Computed values

- Li3Cl2At (space group Imm2), -2.4% biaxial strain in the (001) plane: r2SCAN+D3(BJ) mean electronic relative permittivity 2.911, long-wavelength refractive index (mean over directions) 1.706
- ScAgSe2 (space group R3m), uniaxial strain ε = +1.5% along [0001]: PBEsol (remark: doubtful) mean electronic relative permittivity 10.56, long-wavelength refractive index (mean over directions) 3.249
- ordered Cd0.2Zn0.8Te (space group P3m1), (0001) biaxial strain, ε = -2%: PBEsol (remark: doubtful) mean electronic relative permittivity 8.827, long-wavelength refractive index (mean over directions) 2.971
- ZnAlInO4 (space group Imma): r2SCAN mean electronic relative permittivity 3.727, long-wavelength refractive index (mean over directions) 1.931
- Lu4N2Te2Se (space group C2/m): PBEsol (remark: doubtful) mean electronic relative permittivity 8.982, long-wavelength refractive index (mean over directions) 2.997
- alpha-SrSiO3: r2SCAN+D3(BJ) mean electronic relative permittivity 2.635, long-wavelength refractive index (mean over directions) 1.623; vs experiment: refractive index = 1.634 (at 656 nm, greatest principal value, immersion method)
- Cd6S4TeSe (space group Cm): PBEsol (remark: doubtful) mean electronic relative permittivity 6.998, long-wavelength refractive index (mean over directions) 2.645
- Na2MgSiTe4 (space group I-42m): PBEsol (remark: doubtful) mean electronic relative permittivity 8.079, long-wavelength refractive index (mean over directions) 2.842